Simulation summary

When Ba2RuHgN (space group P4/mmm) is calculated with GAM, the electronic density of states near the Fermi level (within about 0.2 eV) is 0.603 states/eV per atom, the Hill shear modulus is 24.56 GPa, the Young's modulus (Voigt–Reuss–Hill average) is 62.65 GPa, the elastic tensor component C11 is 76.38 GPa, the elastic tensor component C12 is 10.78 GPa and the elastic tensor component C13 is 23.23 GPa. When ordered Rb0.5K0.5Cu2Cl2I (space group Pm) is calculated with HSE06, the mean K-site bond distance (CN = 6) is 3.318 Å. We ran r²SCAN+D3(BJ) on InSnS3 (space group C2/m) and found that its hole eff. mass (directional harmonic avg.) is 0.749 mₑ. When ordered Ba2.5Sr1.5CaZn (space group I4mm) (I4mm-ordered, unlike-pair fraction 29%) is calculated with PBEsol, the heat of formation is -0.03 eV atom⁻¹. When ordered W0.75Mo0.25O3 (space group I4mm) (-1% (110) biaxial strain) is calculated with GW (G₀W₀@r²SCAN), the computed band gap Eg is 1.13 eV. We ran HSE06 on Ir3Fe3Cu2 (space group Cmmm) (-1.2% (001) biaxial strain) and found that its magnetic moment per atom is 1.58 μB/atom. We ran PET-MAD-S 1.6 (machine-learned potential) on beta-MoB (-0.5% (100) biaxial strain) and found that its V/N is 10.2 A^3/atom. Experimentally, unstrained MoB (I41/amd) has a volume of 10.23 Å³/atom (diffraction). We ran MS-PBEl on Ba6Tc2N6O (space group R-3) and found that its electronic density of states near the Fermi level (within about 0.4 eV) is 0.586 states/eV per atom. We ran PBEsol on Sr2HfFeO6 (space group Fm-3m) and found that its D_calc is 7.045 g/cc, its nearest-neighbor distance averaged over all atoms is 2.065 Å, its cell parameter a is 7.812 Å and its mean Sr-site bond distance (CN = 12) is 2.763 Å. When V5Cr3 (space group P4/mmm) is calculated with LDA, the computed band gap Eg is 0.00 eV. We ran PBEsol on ordered Rb1.5KLi0.5Sb (space group R-3m) and found that its V/N is 38.6 A^3/atom. When NbPt (space group P4/nmm) (with the lattice vectors of NbCu) is calculated with SCAN (remark: doubtful), the average vF is 4.943 10⁵ m/s. We ran RPA@r²SCAN on NaCaP (space group F-43m) and found that its heat of formation is -0.96 eV atom⁻¹. When α-TeVO4 is calculated with SCAN, the largest local magnetic moment (spin contribution) is 1.031 Bohr magnetons. When LuInCl6 (space group C2/m) is calculated with HSE06+BSE (remark: doubtful), the lowest direct exciton binding energy is 1.280 eV, the E_opt (first bright exciton) is 4.216 eV and the refractive index at 589 nm including excitonic effects is 1.898. When Ba3Sc2Bi4 (space group C2/m) (+1.5% (100) biaxial strain) is calculated with r²SCANh, the computed direct band gap is 1.161 eV.